Calculated properties

orthorhombic NiGe, under uniaxial strain of +2.4% in the [100] direction / DFT-PBEsol / mean atomic volume: 13.2 Å3/atom; vs measured: unstrained NiGe (Pnma): volume 13.40 Å³/atom (diffraction)